Simulation summary

cubic Cs3Sb in Fm-3m, -2% uniaxial strain along [110] by HSE06@PBE → calculated band gap 1.17 eV [measured: unstrained Cs3Sb (DO3, Fm-3m): band gap 1.6 eV]
CoFeB in Amm2, +3% uniaxial strain along [100] by DFT (PBE) → calculated band gap 0.00 eV
delafossite CuPrO2 by DFT (PBE) → calculated band gap 0.00 eV
baddeleyite-type hafnium(IV) oxide by DFT (r2SCAN) → calculated band gap 4.59 eV [measured: band gap 6.0 eV (monoclinic, approximate)]
SnPbS2, 2D form by RPBE → calculated band gap 1.50 eV
Cd8Se3Te5 in Pm, Pm order with 33% unlike pairs by hybrid DFT (HSE06) → calculated band gap 1.11 eV
w-boron nitride, +0.8% biaxial strain in the (11-20) plane by GW (G0W0 from PBE) → calculated band gap 6.68 eV [measured: unstrained BN (hexagonal, P63/mmc): band gap 5.96 eV (quasi-direct)]
Li2AsPS6 in Cm, +1% biaxial strain in the (100) plane by GW (G0W0 from PBE) → calculated band gap 2.92 eV
HfCu3RbSe4 in P-43m by hybrid DFT (HSE06) → calculated band gap 2.33 eV
Pt3Se4S2, sheet by SCAN → calculated band gap 1.78 eV
alpha-quartz-type carbon dioxide by HSEsol → calculated band gap 8.33 eV
ordered In0.25Sc0.75N in P-6m2 by HSE06+D3(BJ)-ATM → calculated band gap 2.19 eV
MgCaH4 in P21/m, -0.75% biaxial strain in the (010) plane by WC → calculated band gap 2.17 eV
YAlO3 (yttrium monoaluminate) in R-3, at 4.5 GPa by hybrid DFT (HSE06) → calculated band gap 6.53 eV
NbWS4 in Cm, +2% biaxial strain in the (100) plane, other dimensions held by PBE+D3(BJ) → calculated band gap 0.00 eV
ordered W0.5Mo0.5O3 in P4cc, -0.5% biaxial strain in the (001) plane by HSE06@PBE → calculated band gap 2.50 eV
wurtzite GaSb in P63mc by DFT (LDA) (remark: doubtful: the gap is so narrow that the bands may be crossed or inverted) → calculated band gap 0.11 eV [measured: GaSb (P63mc): band gap 0.84 eV (nanostructure, monochromated valence EELS onset)]
LuYMg8Rb2Sb8 in C2/m by TPSS → calculated band gap 0.35 eV
ordered In0.5Ga0.5Se, 2D form by PBE0@PBE → calculated band gap 2.95 eV
Zn2Cu2MgO5 in R3m by WC → calculated band gap 0.00 eV
ordered Sc0.5Al0.5N in C2/m by HSEsol → calculated band gap 2.67 eV
W2Nb2CN in P4mm by DFT (PBE) → calculated band gap 0.00 eV
TaAu in P4/mmm, on the lattice of AuCu by WC → calculated band gap 0.00 eV
Pt5PdGe3 in Amm2, +5.4% shear strain between [100] and [001] by DFT (PBEsol) → calculated band gap 0.00 eV